Simulation summary

vdW-DF2 predicts that C5Si2TiV2 (space group R3m) (same cell size and shape as TiMo2Si2C5) has a magnetization M of 0.1 μB/atom.

MACE-MPA-0 (machine-learned potential) gives AlInN2 (space group Pna21) (ε_[010] = +1%, uniaxial) an E(ε) − E(0) of 0.756 meV per atom and a σ (uniaxial, tension positive) of 1.845 GPa.

GW (G0W0 from PBE) gives C4Ge3Si (space group P-43m) a calculated E_g (direct) of 2.415 eV.

LDA gives AsCaCdI (space group Pmm2) (under 1 GPa) a m_e* of 0.21 mₑ.

rigid-ion Morse (force field) gives O6TiZn2Zr (space group C2/m) ((001) plane strained biaxially by -1%) an E(ε) − E(0) of 2.034 meV per atom and a half-trace of the in-plane stress tensor (compression negative) of -2.623 GPa.

GGA-PBE predicts that a 2D form of Cl2InTe2Y (both in-plane lattice constants changed by +2.4%) has a directionally averaged hole effective mass (harmonic mean) of 0.767 mₑ, an E(ε) − E(0) of 5.329 meV per atom and a mean in-plane stress (σ_xx + σ_yy)/2 (negative in compression) of 0.678 N/m.

MACE-MPA-0 (machine-learned potential) predicts that Cd7SnS4Se4 (space group Cmmm) (remark: without LO-TO splitting) has a highest Γ-point phonon frequency of 196 1/cm.

Measurements on FeNi3 (Pm-3m) find a volume of 11.14 Å³/atom (diffraction). GGA-PBEsol gives awaruite (FeNi3) a cell volume per atom of 11 Å³ per atom.

PBE+U gives FeCoAs2O8 (space group C2) a magnetization M of 0.0 μB/atom.

GGA-PBE predicts that Al2CS (space group R-3m) (ε_[1-100] = +0.5%, uniaxial) has a length of lattice vector a of 3.217 Å, a c-axis length of 16.47 Å, a crystallographic density D_x of 3.318 g/cc, an average nearest-neighbor distance of 2.220 Å, a minimum distance from Al to its nearest neighbors of 2.119 Å and a maximum distance from Al to its first-shell neighbors of 2.130 Å.

PET-OMat-S (machine-learned potential) predicts that S8Sn3V (space group R-3m) has an incompressibility of 37 GPa.

MACE-MPA-0 (machine-learned potential) predicts that HfZrO4 (HZO) (space group R-3m) has a cell volume per atom of 11 Å³ per atom.

r²SCAN predicts that Mg5S3Se2 (space group R3m) (remark: doubtful: it includes the strain energy of another functional's geometry) has a formation energy of -1.6 eV atom⁻¹.

GGA-PBEsol predicts that As2TaW (space group Pmm2) (ε_[001] = -0.5%, uniaxial) has a length of lattice vector a of 3.351 Å, a lattice parameter b of 3.403 Å, a c-axis length of 5.770 Å, a crystallographic density D_x of 12.99 g/cc, an average nearest-neighbor distance of 2.567 Å and a minimum distance from Ta to its nearest neighbors of 2.582 Å.

PET-OMat-S (machine-learned potential) gives Ga2NbNi9 (space group P4/mmm) ((001) plane strained biaxially by -2%) an E(ε) − E(0) of 7.953 meV per atom and a half-trace of the in-plane stress tensor (compression negative) of -5.619 GPa.

PBE+D3(BJ) gives Hf2ZrSe4Te2 (space group C2/m) a calculated bandgap of 0.0 eV.

PBE+D3(BJ) predicts that Sb10Se3 (space group R-3m) has a crystallographic density D_x of 6.552 g/cc, an average nearest-neighbor distance of 2.898 Å, a length of lattice vector a of 4.234 Å, a c-axis length of 71.23 Å and a mean first-shell distance at the Se site of 2.921 Å.

HSE06@PBE predicts that a 2D form of WTe2 (tungsten ditelluride) (both in-plane lattice constants changed by +0.75%) (remark: doubtful: the step to a band edge, which was taken from another method's bands, may not hold here) has a calculated E_g (direct) of 1.514 eV.

GGA-PBEsol gives TaNbO4 (space group Pmmm) (-0.5% uniaxial strain along [010]) an electronic density of states near the Fermi level (within about 0.4 eV) of 0.435 states/eV per atom, an E(ε) − E(0) of 0.492 meV per atom and a σ (uniaxial, tension positive) of -2.326 GPa.

TPSS predicts that NbW2Mo (space group P2/m) (-1% biaxial strain in the (001) plane) has an electronic density of states near the Fermi level (within about 0.2 eV) of 0.416 states/eV per atom and an average Fermi velocity of 7.670 10⁵ m/s.

HSE06@PBE predicts that a 2D form of MoSe4W (both in-plane lattice constants changed by +3%) has an electron affinity (EA) of 3.9 eV.

MACE-MPA-0 (machine-learned potential) predicts that delta-molybdenum mononitride (space group P63mc) (ε_[0001] = -3%, uniaxial) has an E(ε) − E(0) of 16.29 meV per atom and a σ (uniaxial, tension positive) of -16.51 GPa.

GGA-PBE gives Cd2HgS2Se (space group P3m1) a c44 of 13.52 GPa.

GGA-PBEsol gives Se (selenium) (space group Pmma) (+2.4% biaxial strain in (100), no Poisson relaxation) (remark: doubtful) an average Fermi velocity of 10.90 10⁵ m/s.

GGA-PBEsol gives Co2Ni3Pd (space group P3m1) a cell volume per atom of 11 Å³ per atom.

GGA-PBEsol predicts that Al2LaO6Sc (space group I-42m) has a m_e* of 1.32 mₑ.

GGA-PBE gives GaAl3S6 (space group R3) (+1.6% biaxial strain in the (0001) plane) a static dielectric constant of 20.

GGA-PBEsol predicts that HLuO2 (space group Pa-3) (same cell size and shape as HInO2) has a calculated bandgap of 4.9 eV.

r²SCAN predicts that CGeSi2 (space group P3m1) has an electronic density of states near the Fermi level (within about 0.2 eV) of 0.163 states/eV per atom.

GW (G0W0 from PBE) gives N2NaNb (space group R-3m) a calculated bandgap of 1.6 eV.

revPBE+D3 gives Cd3Cu5 (space group Pmm2) (same cell size and shape as Cd3Zn5) a calculated bandgap of 0.0 eV.

PET-OMat-S (machine-learned potential) gives Cd2SeTe (space group R3m) an incompressibility of 39 GPa.